Simulation summary

crystal & symmetry & case & experiment & method & result \\
\hline
W2Si & I4/mcm & - & - & DFT-r2SCAN & volume 14.4 Å³/atom \\
In3Ga5N8 & P3m1 & - & - & DFT-PBEsol & lowest optical phonon at the zone centre (negative if imaginary) 42.21 cm⁻¹ \\
NbTa3Se8 & R-3m & - & - & BEEF-vdW & density of states within about 0.4 eV of the Fermi level 0.528 states/eV per atom \\
TiSiC2 & P63mc & - & - & DFT-PBEsol & mean electron effective mass 0.36 m_e \\
PbSn2Ca3Te6 & C2/m & +0.5% equibiaxial strain in (001) & - & DFT-r2SCAN & calculated smallest direct gap 0.681 eV \\
In2Ir & C2/m & +4.5% equibiaxial strain in (001) & - & DFT-HSE06 & density of states within about 0.2 eV of the Fermi level 0.381 states/eV per atom; energy relative to the unstrained cell 30.49 meV/atom; mean in-plane stress, positive in tension 4.260 GPa \\
AlCuRh2 & Fm-3m & - & - & PET-OMat-S (machine-learned potential) & volume 13.3 Å³/atom \\
Al3AgTi2 & Cmmm & -1.5% equibiaxial strain in (010) & - & PET-OMat-S (machine-learned potential) & lowest optical phonon at the zone centre (negative if imaginary) 104.0 cm⁻¹ \\
Mg3N2 (magnesium nitride) & R-3c & - & Mg3N2 (Ia-3): formation enthalpy -461.2 kJ/mol, or -0.956 eV/atom (298 K) & DFT-PBEsol & formation energy -0.80 eV/atom \\
InBr3 (indium(III) bromide) & C2/m & - & volume 30.33 Å³/atom (diffraction) & HSE06+D3 & volume 32.6 Å³/atom \\
YSc2InN4 & I4/mmm & +2% uniaxial strain along [110] & - & rSCAN & calculated band gap 1.01 eV \\
VNbN2 & Imm2 & uniaxial [001] strain of +1.2% & - & DFT-HSE06 & density of states within about 0.2 eV of the Fermi level 0.041 states/eV per atom \\
Al2Pt2YMg & P-3m1 & - & - & MACE-MPA-0 (machine-learned potential) & elastic constant C44 31.16 GPa; Poisson's ratio (Hill average) 0.309; longitudinal speed of sound in a polycrystal 4.124 km/s; transverse speed of sound in a polycrystal 2.167 km/s; elastic Debye temperature 273.4 K \\
AgTl4AlSe8 & P-42m & - & - & DFT-PBEsol & elastic constant C44 16.43 GPa; Poisson's ratio (Hill average) 0.298; longitudinal speed of sound in a polycrystal 2.548 km/s; transverse speed of sound in a polycrystal 1.368 km/s; elastic Debye temperature 149.4 K \\
NbTaMg4N6 & C2 & - & - & DFT-HSE06 & calculated band gap 1.94 eV \\
TiZnCs2Te4 & I-42m & - & - & GW (G₀W₀@PBE) & calculated smallest direct gap 2.782 eV \\